Calculated properties

1. GaMn3 in #187: r²SCAN (remark: doubtful) density of states within about 0.4 eV of the Fermi energy 0.977 states/eV per atom, spin polarization P close to the Fermi level -1.98 %, highest spin moment of any atom 2.216 Bohr magnetons; vs experiment: GaMn3 (I4/mmm): ordered moment 3 μB (powder, for Mn, neutron diffraction)
2. NbWS4 in P-6m2, V substituting for Nb, 1 in 4: PBE+rVV10L density of states within about 0.4 eV of the Fermi energy 0.345 states/eV per atom, spin polarization P close to the Fermi level -8.42 %, highest spin moment of any atom 0.694 Bohr magnetons
3. Pb2CSe2 in #119, C-site N, 1 in every 5 substituted: revPBE+D3(BJ) density of states within about 0.4 eV of the Fermi energy 0.278 states/eV per atom
4. GaCo4Mn2Si in #166: GGA-PBEsol density of states within about 0.4 eV of the Fermi energy 0.448 states/eV per atom, spin polarization P close to the Fermi level 72.62 %, highest spin moment of any atom 2.671 Bohr magnetons
5. VMoSeTe3 in #156: r²SCAN+D3(BJ) (remark: doubtful: the average over energy may be far from the value at the Fermi level itself, and can even change the other way) density of states within about 0.4 eV of the Fermi energy 0.292 states/eV per atom
6. Au3CuNi2Sn2 in Amm2, Ag substituting for Cu, 1 in 4: GGA-PBEsol density of states within about 0.4 eV of the Fermi energy 0.516 states/eV per atom
7. Ag2Mg in #12: AM05 density of states within about 0.4 eV of the Fermi energy 0.300 states/eV per atom
8. Sn3Sc in #194, Sc-site Lu, x_Lu = 25%: PBEsol+SOC density of states within about 0.4 eV of the Fermi energy 0.559 states/eV per atom
9. SnGe in P3m1, Bi substituting for Sn (site 3 of 4), 25% Bi: RPBE density of states within about 0.4 eV of the Fermi energy 0.342 states/eV per atom
10. covellite CuS, neutral S vacancy (5-fold site), 36-atom supercell: LDA density of states within about 0.4 eV of the Fermi energy 0.378 states/eV per atom
11. HfTi3N4 in P4/mmm, C substituting for N (next to 6 Ti), 25% C: GGA-PBEsol density of states within about 0.4 eV of the Fermi energy 0.342 states/eV per atom
12. Ge2Sn3 in #12: GGA-PBE density of states within about 0.4 eV of the Fermi energy 0.099 states/eV per atom
13. Nb3Zr2SiCN3 in #8: GGA-PBE density of states within about 0.4 eV of the Fermi energy 0.367 states/eV per atom
14. Nb7TiN8 in #25, Nb-site Ta (site 5 of 5), x_Ta = 14.3%: GGA-PBEsol density of states within about 0.4 eV of the Fermi energy 0.272 states/eV per atom
15. NbTaN in #157: TPSS density of states within about 0.4 eV of the Fermi energy 0.387 states/eV per atom
16. NbSiP in P4/nmm, neutral Si vacancy, 24-atom cell: LDA density of states within about 0.4 eV of the Fermi energy 0.350 states/eV per atom
17. Al2Ni3 in #123, Ni-site Pd (next to 4 Al and 10 Ni), 1 in every 24 substituted: GGA-PBEsol density of states within about 0.4 eV of the Fermi energy 0.654 states/eV per atom, spin polarization P close to the Fermi level -4.99 %, highest spin moment of any atom 0.127 Bohr magnetons
18. CoNiAg2Cu4 in Pm: GGA-PBEsol density of states within about 0.4 eV of the Fermi energy 0.723 states/eV per atom, spin polarization P close to the Fermi level -46.21 %, highest spin moment of any atom 1.671 Bohr magnetons, enthalpy of mixing ΔH_mix from the P3m1 end members CoAgCu2 and NiAgCu2 8.586 meV/atom
19. rock-salt SiC, C-site N, 1 in every 27 substituted: GFN1-xTB (tight binding) density of states within about 0.4 eV of the Fermi energy 0.049 states/eV per atom
20. Al5CuMoTa in #123, Al-site Ge (next to 6 Al, 2 Cu, 2 Mo and 2 Ta), 1 in every 20 substituted: GGA-PBEsol density of states within about 0.4 eV of the Fermi energy 0.310 states/eV per atom
21. Cu in Fm-3m: revTPSS density of states within about 0.4 eV of the Fermi energy 0.326 states/eV per atom
22. VNb3N4 in #187: LAK density of states within about 0.4 eV of the Fermi energy 0.233 states/eV per atom
23. Pt5S2Se8 in #164, neutral Se self-interstitial, 45-atom supercell: GFN1-xTB (tight binding) density of states within about 0.4 eV of the Fermi energy 0.346 states/eV per atom
24. Ni5Cu3 in #139, Cu-site Mn (next to 4 Cu and 8 Ni), x_Mn = 16.7%: r²SCAN (remark: doubtful) density of states within about 0.4 eV of the Fermi energy 0.913 states/eV per atom, spin polarization P close to the Fermi level -58.75 %
25. NiCo3B2 in #65, Co-site Cu (site 3 of 3), 1 in every 18 substituted: GGA-PBEsol density of states within about 0.4 eV of the Fermi energy 0.942 states/eV per atom, spin polarization P close to the Fermi level -34.81 %, cell spin magnetic moment 13.49 Bohr magnetons, highest spin moment of any atom 1.033 Bohr magnetons
26. AlInAs2 in #164: vdW-DF-C09 density of states within about 0.4 eV of the Fermi energy 0.380 states/eV per atom
27. YGa2 in P6/mmm, Sn substituting for Ga, 25% Sn: PW91 density of states within about 0.4 eV of the Fermi energy 0.356 states/eV per atom
28. Cu2YBaO5 in #123, neutral Cu vacancy, 36-atom supercell: r²SCAN density of states within about 0.4 eV of the Fermi energy 0.434 states/eV per atom
29. gamma-TiAl in P4/mmm: r²SCAN density of states within about 0.4 eV of the Fermi energy 0.792 states/eV per atom
30. Nb3HfN4 in #187, neutral O at an interstitial site, 32-atom supercell: GGA-PBEsol density of states within about 0.4 eV of the Fermi energy 0.276 states/eV per atom
31. ZrPtS2Se2 in P-3m1: r²SCAN density of states within about 0.4 eV of the Fermi energy 0.104 states/eV per atom
32. Cu4SrAs2 in #166, As-site S, x_S = 7.14%: GGA-PBE density of states within about 0.4 eV of the Fermi energy 0.225 states/eV per atom